DFT results

| formula | symmetry | case | theory | result | expt. |
|---|---|---|---|---|---|
| zirconium disulphide (ZrS2) | - | nanosheet, biaxial strain ε∥ = +1% | PBE | ionization potential 6.52 eV | - |
| Hg3O2Cl2 | P2_1/c, #14 | - | PBE | volume 21.0 Å³ per atom | volume = 19.73 Å³/atom (diffraction) |
| TiNiSi4 | R-3m, #166 | point defect Al_Ni, 1 in every 4 substituted | PBEsol | density of states within about 0.4 eV of the Fermi level 0.485 states/eV per atom | - |
| CdCuSeSO8 | Cm | - | PBE | density 4.300 g/cm³; mean distance to the nearest neighbour 1.668 Å; lattice constant a 8.182 Å; lattice constant b 5.540 Å; lattice constant c 7.084 Å; β of the conventional cell 93.54 ° | - |